First-principles data

Task: estimate the DFT-PBEsol result for monoclinic Ag₂HgHfSTe₃ [Cm] (remark: without LO-TO splitting).
Answer: highest-frequency Γ mode without LO–TO splitting 353 cm⁻¹

Task: estimate the DFT-r2SCAN result for tetragonal ordered Ba₀.₅Sr₀.₅SnN₂ [I4̄] (uniaxial strain ε = -0.5% along [110]) (remark: without LO-TO splitting).
Answer: highest-frequency Γ mode without LO–TO splitting 677 cm⁻¹

Task: estimate the SevenNet-0 (machine-learned potential) result for trigonal LaAgCdSb₂ [P3m1] (remark: without LO-TO splitting).
Answer: highest-frequency Γ mode without LO–TO splitting 134 cm⁻¹

Q: What does DFT-r2SCAN give for 2H-aluminum nitride (shear strain of +1.5% between the [0001] and [11̄00] directions) (remark: without LO-TO splitting)?
A: The highest-frequency Γ mode without LO–TO splitting is 743 cm⁻¹.
In experiments on AlN (F-43m), the highest zone-centre phonon is 646 cm⁻¹ (film, infrared spectroscopic ellipsometry).

Q: What does DFT-HSE06 give for hexagonal RbIF₂ [P6₃/mmc] (lattice fixed to that of CsIF₂) (remark: without LO-TO splitting)?
A: The highest-frequency Γ mode without LO–TO splitting is 461 cm⁻¹.

Q: What does PET-OMAD-S (machine-learned potential) give for Hf2C [R-3m] (remark: without LO-TO splitting)?
A: The highest-frequency Γ mode without LO–TO splitting is 605 cm⁻¹.

Q: What does MACE-MPA-0 (machine-learned potential) give for rhombohedral strontium carbonate [R3m] (uniaxially strained by +2% along [11̄00], zero transverse strain) (remark: without LO-TO splitting)?
A: The highest-frequency Γ mode without LO–TO splitting is 1387 cm⁻¹.
Experiment gives unstrained SrCO3 (Pnma) a highest zone-centre phonon of 1546 cm⁻¹ (298 K, Raman spectroscopy).

Q: What does DFT-r2SCAN give for trigonal Ga₂Al₂N₃As [P3m1] (pressure: 5 GPa) (remark: without LO-TO splitting)?
A: The highest-frequency Γ mode without LO–TO splitting is 721 cm⁻¹.

Task: estimate the DFT-PBEsol result for rhombohedral TiSiC₂ [R3m] (pressure: 6 GPa) (remark: without LO-TO splitting).
Answer: highest-frequency Γ mode without LO–TO splitting 783 cm⁻¹

Q: What does PET-OMAD-S (machine-learned potential) give for tetragonal YCu₂Si₂ [I4/mmm] (remark: without LO-TO splitting)?
A: The highest-frequency Γ mode without LO–TO splitting is 460 cm⁻¹.

Task: estimate the rVV10 result for trigonal NbWSSe₃ [P3m1] (pressure: 4 GPa) (remark: without LO-TO splitting).
Answer: highest-frequency Γ mode without LO–TO splitting 390 cm⁻¹

Task: estimate the HISS result for hexagonal LuVN₂ [P6₃/mmc] (lattice fixed to that of LuNbN₂) (remark: without LO-TO splitting).
Answer: highest-frequency Γ mode without LO–TO splitting 677 cm⁻¹

Task: estimate the DFT-HSE06 result for rhombohedral ordered AlAs₀.₂Sb₀.₈ [R3m] (shear strain of +0.75% between the [0001] and [112̄0] directions) (remark: without LO-TO splitting).
Answer: highest-frequency Γ mode without LO–TO splitting 363 cm⁻¹

Q: What does PET-OMAD-S (machine-learned potential) give for rhombohedral cesium azide [R3̄m] (remark: without LO-TO splitting)?
A: The highest-frequency Γ mode without LO–TO splitting is 2101 cm⁻¹.
As measured, CsN3 (I4/mcm) has a highest zone-centre phonon of 2022 cm⁻¹ (azide antisymmetric stretch (nu3), infrared active).

Q: What does DFT (LDA) give for tetragonal La₂AgCu [P4/mmm] (remark: without LO-TO splitting)?
A: The highest-frequency Γ mode without LO–TO splitting is 116 cm⁻¹.

Q: What does DFT-PBEsol give for monoclinic Mg₂LiTlSe₄ [Cm] (remark: without LO-TO splitting)?
A: The highest-frequency Γ mode without LO–TO splitting is 368 cm⁻¹.

Task: estimate the DFT-r2SCAN result for ceria (CeO₂) ((111) plane strained biaxially by +1.5%) (remark: without LO-TO splitting).
Answer: highest-frequency Γ mode without LO–TO splitting 427 cm⁻¹
In the lab, unstrained CeO2 (cubic fluorite, Fm-3m) shows a highest zone-centre phonon of 462 cm⁻¹ (powder, Raman spectroscopy).

Q: What does DFT-PBEsol give for trigonal AuMgBi [P3m1] (remark: without LO-TO splitting)?
A: The highest-frequency Γ mode without LO–TO splitting is 226 cm⁻¹.

Q: What does MACE-MPA-0 (machine-learned potential) give for tetragonal Ta₂Au [P4/nmm] (remark: without LO-TO splitting)?
A: The highest-frequency Γ mode without LO–TO splitting is 142 cm⁻¹.

Q: What does DFT-r2SCAN give for tetragonal ordered Ga₀.₄Al₀.₆P [I4̄m2] (remark: without LO-TO splitting)?
A: The highest-frequency Γ mode without LO–TO splitting is 483 cm⁻¹.

Task: estimate the DFT-HSE06 result for monoclinic SrGa₄O₇ [C2/c] (uniaxial strain ε = +0.8% along [001]) (remark: without LO-TO splitting).
Answer: highest-frequency Γ mode without LO–TO splitting 833 cm⁻¹

Q: What does DFT-r2SCAN give for rock-salt calcium oxide ((110) plane strained biaxially by +2%) (remark: without LO-TO splitting)?
A: The highest-frequency Γ mode without LO–TO splitting is 284 cm⁻¹.
In experiments on unstrained CaO (Fm-3m), the highest zone-centre phonon is 295 cm⁻¹ (infrared dielectric response).

Q: What does r2SCAN+rVV10 give for trigonal Zr₃S₂Se₄ [P3m1] (remark: without LO-TO splitting)?
A: The highest-frequency Γ mode without LO–TO splitting is 323 cm⁻¹.

Task: estimate the DFT-r2SCAN result for tetragonal YInN₂ [I4₁/amd] (remark: without LO-TO splitting).
Answer: highest-frequency Γ mode without LO–TO splitting 506 cm⁻¹